a (010)-oriented Ge$_2$Sb$_2$Te$_5$ surface [Cm] (d$_{slab}$ = 12.0 Å) was studied in DFT-HSE06, where its calculated band-gap energy equals 0.8 eV. In the lab, bulk Ge2Sb2Te5 (alloy, P-3m1) shows an optical gap of 0.5 eV (optical absorption edge).
Within DFT-PBE, a (11$\bar{2}$0)-oriented Al$_2$PAs surface [R3m] (d$_{slab}$ = 5.9 Å) is found to have a CBM depth below vacuum of 5.2 eV.
Within DFT-PBEsol, the point defect V$_{\mathrm{Si}}^{0}$ (site 4 of 4) in ZrTiSi$_4$ [Amm2] (periodic cell with 54 atoms) is found to have a N(E) within ~0.4 eV of E$_F$ of 0.277 states/eV per atom.
Within PET-OMat-S (machine-learned potential), InGaPSb [R3m] is found to have a formation energy of -0.1 eV atom⁻¹.
a (11$\bar{2}$0)-oriented InY$_2$AlN$_4$ surface [P3m1] (d$_{slab}$ = 3.6 Å) was studied in PET-OMat-S (machine-learned potential), where its surface energy equals 1.0 J m-2.
Within DFT-HSE06, LaCuOS [P4/nmm] is found to have a calculated band-gap energy of 2.9 eV. Experimentally, it has a band gap of 3.1 eV (ZrCuSiAs type).
NiCu$_3$ [Pmmm] was studied in MEAM (force field), where its cell volume per atom equals 12 Å3/atom.
GaInAsSb [R3m] was studied in DFT-PBE, where its length of lattice vector a equals 4.385 Å, its cell parameter along the c axis equals 21.68 Å, its ρ equals 5.259 g cm⁻³, its mean nearest-neighbour (NN) spacing equals 2.655 Å and its minimum distance between any two atoms equals 2.630 Å.